Simulation summary

CoNiCuAl (P4mm) / SCAN / magnetic moment per atom: 0.46 μB/atom
PtZnGe2 (P-3m1) / r2SCAN meta-GGA / calculated E_gap: 0.00 eV
ordered Sn0.5Ge0.5O2, two-dimensional (2D) nanosheet, -0.8% uniaxial strain along the shortest lattice vector / HSE06 hybrid DFT / calculated E_gap: 4.76 eV
KPbIClBr (Pmmm) / DFT (PBEsol) / harmonic average of the effective mass of holes over crystal directions: 0.126 m₀
SnPbSe2 (R-3m), -1.2% isotropic strain within the (10-10) plane / PET-MAD-S 1.6 (machine-learned potential) (remark: without LO-TO splitting) / highest phonon wavenumber at q = 0 (without LO–TO splitting): 137 cm⁻¹
InCl (Cmcm), uniaxial [010] strain of +2.4% / PET-OMAD-S (machine-learned potential) / average volume per atom: 28.0 Å³/atom [experimental value: unstrained InCl (P213): volume = 29.56 Å³/atom (diffraction)]
MgZnO2 (R-3m), -2.4% biaxial strain in the (0001) plane / HSE06@PBE / calculated lowest direct band-gap energy E_dir: 5.019 eV [experimental value: MgZnO2 (alloy, P63mc): band gap = 4.5 eV (film)]
Mg3ZrSn2O9 (P-3m1) / SevenNet-l3i5 (machine-learned potential) / minimum optical phonon frequency ω_min at the Γ point (imaginary modes negative): -240.9 cm⁻¹
HfS2, sheet / HSE06 hybrid DFT / electron affinity χ: 5.13 eV
B2 ZrRu (Pm-3m), under 4 GPa / WC (remark: doubtful) / average electron speed at the Fermi level: 6.406 10⁵ m/s
KScSn2O6 (Pmm2), +1.5% biaxial strain in the (010) plane / GLLB-SC / calculated E_gap: 3.45 eV
ordered Sn0.5Ge0.5 (P6_3mc) / DFT (PBE) / elastic tensor component C44: 24.51 GPa / Poisson's ratio (Hill): 0.237 / empirically predicted hardness HV: 4.493 GPa / vL (polycrystal): 4.027 km/s / S-wave velocity of the polycrystalline material: 2.363 km/s / Debye temperature from elastic constants: 251.5 K